{"compound": "MnNiF6", "space_group": "R-3", "method": "HSE06", "formation energy [eV/atom]": -2.5}
{"compound": "NaNCO", "space_group": "Cmcm", "system": "fixed AgNCO cell", "method": "HSE06", "computed smallest direct gap [eV]": 6.430}
{"compound": "Pb4Mg2Se5Te", "space_group": "P-3m1", "system": "fixed Pb4Cd2Se5Te cell", "method": "r²SCAN", "elastic constant C33 [GPa]": 80.60, "elastic constant C44 [GPa]": 35.15, "Poisson's ratio (Hill average)": 0.265, "longitudinal speed of sound in a polycrystal [km/s]": 3.490, "transverse speed of sound in a polycrystal [km/s]": 1.972, "elastic Debye temperature [K]": 214.9}
{"compound": "hafnium triselenide", "space_group": "P2_1/m", "system": "(001) plane strained biaxially by -1%", "method": "TASK", "onset of strong absorption (10 per μm) [eV]": 2.148, "reflectance at 589 nm [%]": 31.53, "refractive index at 589 nm": 3.513, "extinction coefficient at 589 nm": 0.396, "refractive index at 193 nm": 2.295, "extinction coefficient at 193 nm": 1.674}
{"compound": "NbPt2Co", "space_group": "P4/mmm", "method": "r²SCAN", "lowest optical phonon at the zone centre (negative if imaginary) [cm⁻¹]": 75.61}
{"compound": "Co8Mn3FeGa4", "space_group": "Pm-3m", "method": "SevenNet-0 (machine-learned potential)", "bulk modulus [GPa]": 179}
{"compound": "SmCo3B2", "space_group": "P6/mmm", "system": "-3.6% uniaxial strain along [0001]", "method": "PET-OMat-S (machine-learned potential)", "volume [Å³/atom]": 11, "observed": "unstrained SmCo3B2 (P6/mmm): volume 11.29 Å³/atom (diffraction)"}
{"compound": "C10H24Cu2N4O8", "space_group": "P-1", "system": "under 8 GPa pressure", "method": "rVV10", "remark": "not the ground state; doubtful", "lowest optical phonon at the zone centre (negative if imaginary) [cm⁻¹]": 92.34}
{"compound": "vanadium(IV) oxide", "space_group": "Fm-3m", "method": "PBEsol", "net magnetic moment [μB/atom]": 0.3}
{"compound": "Cu4Ag2Al9", "space_group": "C2/m", "system": "uniaxial [010] strain of +1.5%", "method": "PBEsol", "volume [Å³/atom]": 15}
{"compound": "Al2SSeTe", "space_group": "P1", "system": "ordered P1 structure with 62% unlike-atom pairs", "method": "r²SCAN", "hole mass (harmonic mean over directions) [m_e]": 0.986, "median energy of the optical transitions [eV]": 5.868, "energy relative to the Cm order [meV/atom]": -11.63}
{"compound": "Fe3CoN4", "space_group": "P-43m", "method": "MVS", "density of states within about 0.2 eV of the Fermi level [states/eV per atom]": 0.580}
{"compound": "C18H10Cl2O2Te2", "space_group": "P2_1/c", "method": "r²SCAN+D3(BJ)", "volume [Å³/atom]": 12}
{"compound": "FeIn4", "space_group": "Im-3m", "method": "optB86b-vdW", "net magnetic moment [μB/atom]": 0.4}
{"compound": "ZrIr2Au", "space_group": "P4/mmm", "method": "PET-OMAD-S (machine-learned potential)", "formation energy [eV/atom]": -0.6}
{"compound": "Au8In2SnPbSb4", "space_group": "Cmmm", "system": "under +3% shear between [100] and [010]", "method": "r²SCAN", "density of states within about 0.4 eV of the Fermi level [states/eV per atom]": 0.412, "energy relative to the unstrained cell [meV/atom]": 0.099, "shear stress [GPa]": 0.045}
{"compound": "Sn4Zn2S3Se3", "space_group": "C2/m", "system": "at 1.5 GPa", "method": "MACE-MPA-0 (machine-learned potential)", "volume [Å³/atom]": 23}
{"compound": "CoNi2Ga", "space_group": "P4/mmm", "method": "LDA", "lowest optical phonon at the zone centre (negative if imaginary) [cm⁻¹]": 168.0}
{"compound": "MnS", "space_group": "P42/mnm", "system": "on the lattice of CdS", "method": "PBEsol+DMFT", "computed band gap [eV]": 2.8}
{"compound": "Ba2CrNbO6", "space_group": "Fm-3m", "system": "uniaxial [111] strain of -0.8%", "method": "PET-OMat-S (machine-learned potential)", "remark": "not the ground state", "energy relative to the unstrained cell [meV/atom]": 0.663, "uniaxial stress, positive in tension [GPa]": -1.952}
{"compound": "Hg3S2Se", "space_group": "P6_3mc", "system": "(0001) plane strained biaxially by +3%", "method": "HSE06", "computed band gap [eV]": 0.2}
{"compound": "HfZr2MoN4", "space_group": "C2", "method": "MACE-MPA-0 (machine-learned potential)", "volume [Å³/atom]": 12}
{"compound": "ordered In0.6Ga0.4Sb", "space_group": "C2", "method": "r²SCAN", "formation energy [eV/atom]": -0.2}
{"compound": "ordered InAs0.4Sb0.6", "space_group": "Imm2", "method": "PBEsol", "volume [Å³/atom]": 32}